Calculated properties

- B2CLuNi2 [I4/mmm]: r²SCAN mean atomic volume 10 Å^3/atom
- CaNiO8Pt3 [R-3m]: r2SCAN+U mean atomic volume 14 Å^3/atom
- HoCrTeO6 [P-31c]: r2SCAN+U mean atomic volume 12 Å^3/atom
- koutekite (As2Cu5): r²SCAN mean atomic volume 13 Å^3/atom [observed: volume 13.57 Å³/atom (diffraction)]
- As2CdSr2 [Cmc2_1]: r2SCAN+rVV10 mean atomic volume 29 Å^3/atom [observed: volume 28.52 Å³/atom (150 K, diffraction)]
- 2H delafossite AlAuO2: r²SCAN mean atomic volume 11 Å^3/atom
- CaCo2F6 [P-31m]: r2SCAN+U mean atomic volume 13 Å^3/atom
- B2 AlRu [Pm-3m]: r²SCAN mean atomic volume 13 Å^3/atom [observed: volume 13.39 Å³/atom (diffraction)]
- CaCl8Co2Tl [P-1]: r2SCAN+U+rVV10 mean atomic volume 26 Å^3/atom
- Ca2TaMoO6 [C2/m]: r2SCAN+U mean atomic volume 12 Å^3/atom
- S3Sb2 [P-1]: r2SCAN+rVV10 mean atomic volume 28 Å^3/atom [observed: S3Sb2 (Pnma): volume 24.36 Å³/atom (diffraction)]
- GaN3Ti4 [P6_3/mmc]: r²SCAN mean atomic volume 11 Å^3/atom